DFT results

[r²SCAN] Ta4Ir (space group I4/m, no. 87): density of states N(E) averaged over approximately EF ± 0.2 eV = 0.541 states/eV per atom
[OFR2] W4BC (space group P2/c, no. 13), -1.5% equibiaxial strain in (100): density of states N(E) averaged over approximately EF ± 0.4 eV = 0.440 states/eV per atom
[HISS] A15 Nb3Al (space group Pm-3n, no. 223), uniaxial strain ∥ [001]: -1.5%, transverse dimensions constant (remark: doubtful: the cell isn't fully relaxed): computed E_gap = 0.00 eV [measured: unstrained Nb3Al (Pm-3n): band gap 0 eV (a metal, no gap)]
[HSEsol] B2 TiAu (space group Pm-3m, no. 221): computed E_gap = 0.00 eV
[HSE] Pb2MgSbP (space group Cmc21, no. 36): computed E_gap = 0.59 eV
[r²SCAN] Mn2CoPtNi2 (space group P4mm, no. 99): density of states N(E) averaged over approximately EF ± 0.2 eV = 0.670 states/eV per atom, spin polarization ratio near the Fermi energy = -61.02 %, highest spin moment of any atom = 3.742 Bohr magnetons
[HLE16] monoclinic NiWO4, parallel spins: magnetization M = 0.33 μB per atom
[r²SCAN] Sc3Pt (space group Cmcm, no. 63): density = 6.241 g/cm^3, mean nearest-neighbour distance = 2.740 Å, a = 3.521 Å, unit-cell edge length b = 11.39 Å, lattice parameter c = 8.755 Å, avg. NN distance at the Pt site (6 neighbors) = 2.741 Å
[BEEF-vdW] Ba4CuAuSb2 (space group P4/mmm) (remark: without LO-TO splitting): highest-frequency Γ mode without LO–TO splitting = 106 1/cm
[SevenNet-0 (machine-learned potential)] CrFe2ZnN (space group P4/mmm, no. 123): B0 = 211 GPa
[HSE] HgCd3STe3 (space group R3m, no. 160): computed minimum direct band gap = 0.614 eV
[BLYP] TaRhCoZn (space group I-4m2): density of states N(E) averaged over approximately EF ± 0.2 eV = 0.374 states/eV per atom, Fermi-surface average of vF = 5.054 10⁵ m/s
[MACE-MPA-0 (machine-learned potential)] BaLaPt4 (space group F-43m, no. 216): speed of sound (longitudinal, polycrystalline) = 3.421 km s⁻¹, polycrystalline transverse sound velocity = 1.606 km s⁻¹, θD from the mean sound velocity = 194.6 K
[GGA-PBEsol] Sc2MnNi3 (space group Cmmm, no. 65), -0.8% [001] uniaxial strain: distance from Ni to its farthest first-shell neighbor = 3.220 Å, average transverse strain = 0.343 %
[r²SCAN] Hf2TiVO8 (space group Immm): atomic volume = 11.3 A^3/atom
[Stillinger-Weber (force field)] ZnS (space group P42/mnm): B0 = 91 GPa [measured: ZnS (phase not stated): bulk modulus 80.41 GPa (273 K)]